First-principles data

Crystal, Space group, Case, lab value, Method, Remark, Result
δ-MoN, P63mc, -, "MoN (phase not stated): formation enthalpy -17 kcal/mol, or -0.369 eV/atom", PBE+D3(BJ), -, formation enthalpy -0.5 eV per atom
YGa2N3, Immm, -, -, DFT-PBEsol, doubtful, reciprocal of the direction-averaged inverse hole effective mass 0.630 m_e
MnVNP, Cc, -, -, DFT-PBEsol, doubtful, formation enthalpy -0.6 eV per atom
AgMg3, P63/mmc, -, -, MACE-MPA-0 (machine-learned potential), -, volume 20 A^3/atom
TaNbSe3, P21/m, -, -, DFT (LDA), -, average DOS within approximately ±0.2 eV of the Fermi level 0.451 states/eV per atom
WGeSi, Cm, +1.6% axial strain along [001] at fixed cross-section, -, DFT-PBEsol, -, mean nearest-neighbour distance 2.632 Å; shortest bond length from W to its first coordination sphere 2.606 Å; largest W–ligand distance in the first coordination shell 2.750 Å
V, Im-3m, -, -, WC, -, average DOS within approximately ±0.2 eV of the Fermi level 1.724 states/eV per atom; Fermi velocity averaged over the Fermi surface 4.068 10⁵ m/s
SnSiO4, P2, "+2% biaxial strain in the (001) plane, other dimensions held", -, DFT-PBE, doubtful, reciprocal of the direction-averaged inverse hole effective mass 8.751 m_e
Mn6Cd2CN, P4/mmm, -, -, DFT (LDA), doubtful: it includes the strain energy of another functional's geometry, formation enthalpy 0.1 eV per atom
MgZn5Te6, Pmm2, -, -, DFT-PBE, doubtful: the cell isn't fully relaxed, computed Eg^dir 1.084 eV
B2 ScRu, Pm-3m, -, -, DFT-PBE, -, Debye temperature from elastic constants 358.1 K
Heusler LiAg2In, Fm-3m, +1% uniaxial deformation along [111], -, SCAN, -, computed band gap 0.0 eV
MgZn2Te3, P3m1, -, -, r2SCAN0, -, computed Eg^dir 3.095 eV
FeCoSi4, R-3m, +2.4% axial strain along [1-100] at fixed cross-section, -, DFT-PBEsol, -, average DOS within approximately ±0.2 eV of the Fermi level 0.603 states/eV per atom; tension-positive uniaxial stress 6.088 GPa
B4 zinc oxide, -, -, "C44 42.5 GPa (hexagonal (6mm), single crystal), Poisson's ratio 0.358 (single crystal), longitudinal speed of sound 6.4 km/s (300 K), transverse speed of sound 2.72 km/s, Debye temperature 416 K (wurtzite, extrapolated to 0 K)", PET-MAD-S 1.6 (machine-learned potential), -, elastic constant C44 37.50 GPa; Hill-averaged Poisson ratio 0.373; longitudinal acoustic velocity (polycrystalline average) 5.957 km s⁻¹; transverse sound velocity vt of the polycrystalline aggregate 2.679 km s⁻¹; Debye temperature from elastic constants 395.2 K
MoV3Se8, C2/m, (001) in-plane biaxial strain of -0.8%, -, DFT-PBEsol, -, total magnetic moment per atom 0.3 μ_B/atom
rock salt germanium telluride, -, -, volume 26.81 Å³/atom (diffraction), MS2, -, volume 26 A^3/atom
Co2Pd, P-6m2, -, -, PW91, -, average DOS within approximately ±0.2 eV of the Fermi level 0.964 states/eV per atom; DOS spin polarization near EF -69.75 %; largest local magnetic moment (spin contribution) 1.930 Bohr magnetons
Ba3HfF10, Pmmm, -, -, BLYP, doubtful, reciprocal of the direction-averaged inverse hole effective mass 2.529 m_e
Fe3CoPd4Ni4, Pmm2, "(001) biaxial strain, ε∥ = +1.6%, ε⊥ = 0", -, MACE-MPA-0 (machine-learned potential), -, "elastic strain energy 7.750 meV/atom; average in-plane normal stress (+ tensile, − compressive) 5.788 GPa"
YGaO3, P63/mmc, -, -, SevenNet-l3i5 (machine-learned potential), without LO-TO splitting, ω_max(Γ) 661 cm⁻¹
RbLaRu2O6, P4/mmm, -, -, DFT-PBE, -, volume 13 A^3/atom
Zn2SeS, P63mc, -, -, DFT-PBEsol, -, formation enthalpy -0.7 eV per atom
YScIn2N4, R-3m, "-4.5% uniaxial strain along [11-20], other dimensions held", -, DFT-r2SCAN, -, elastic strain energy 31.94 meV/atom; tension-positive uniaxial stress -18.71 GPa